Simulation summary

When InAlSb2 (No. 115) (+0.8% [001] uniaxial strain) is calculated with DFT-PBEsol, the lowest optical phonon at the zone centre (negative if imaginary) is 47.51 cm⁻¹.

We ran DFT-PBE on titanium mononitride (+0.8% [001] uniaxial strain) and found that its density of states within about 0.2 eV of the Fermi level is 0.427 states/eV per atom, its mean Fermi velocity is 6.983 10⁵ m/s, its energy relative to the unstrained cell is 1.040 meV/atom and its uniaxial stress, positive in tension is 4.266 GPa.

When unstrained SrCu2Sb2 (CaBe2Ge2-type tetragonal, P4/nmm) is measured, a = 4.516, c = 10.901 Å (300 K, powder XRD). We ran DFT-r2SCAN on SrCu2Sb2 (No. 129) (under biaxial strain of +1% in the (001) plane) and found that its lattice constant a is 4.609 Å, its lattice constant c is 10.68 Å, its density is 6.711 g/cm³, its mean distance to the nearest neighbour is 2.788 Å, its shortest distance from Sr to its first shell of neighbours is 3.422 Å and its longest distance from Sr to its first shell of neighbours is 3.903 Å.

When PbGeO2 (No. 129) is calculated with DFT-r2SCAN, the electron effective mass is 0.34 m_e.